DFT results

When MgCd2ZnTe4 in P3m1 is calculated with PBEsol, the compression modulus is 41 GPa.
We ran PET-OMat-S (machine-learned potential) on K5Cl4I in R-3m and found that its compression modulus is 14 GPa.
We ran PET-OMat-S+D3(BJ) (machine-learned potential) on 1T-HfS2 in P-3m1 and found that its compression modulus is 42 GPa. In the lab, it shows a bulk modulus of 31.9 GPa.
We ran LDA on AgCuCl2 in P3m1 and found that its compression modulus is 55 GPa.
When bcc iron in Im-3m is calculated with LDA, the compression modulus is 255 GPa. When it is measured, the bulk modulus is 169.8 GPa (293 K, soft iron).
We ran PET-OMat-S (machine-learned potential) on rock-salt tin arsenide and found that its compression modulus is 66 GPa.
When AlN in Fm-3m is calculated with PBE, the compression modulus is 252 GPa. Experiment gives it a bulk modulus of 295 GPa (powder, diamond anvil cell equation of state).
When YGaAl4N6 in Cm is calculated with PET-MAD-S 1.6 (machine-learned potential), the compression modulus is 180 GPa.
When NaLiTa2O6 in R3 is calculated with MACE-MPA-0 (machine-learned potential), the compression modulus is 103 GPa.
When In2GaAs3 in Imm2 is calculated with PBEsol, the compression modulus is 59 GPa.
When SnPbGe2 in P-4m2 is calculated with PET-OMat-S (machine-learned potential), the compression modulus is 41 GPa.
We ran PET-OMat-S (machine-learned potential) on NaCrSSe in R3m and found that its compression modulus is 53 GPa.
When InGaSeTe in P-6m2 is calculated with PET-OMat-S+D3(BJ) (machine-learned potential), the compression modulus is 28 GPa.
When FeInO3 in R32 is calculated with MACE-MPA-0 (machine-learned potential), the compression modulus is 168 GPa.
When GeBiSbS4 in R3m is calculated with LDA, the compression modulus is 49 GPa.
We ran PBE on Ca2As in I4/mmm and found that its compression modulus is 39 GPa.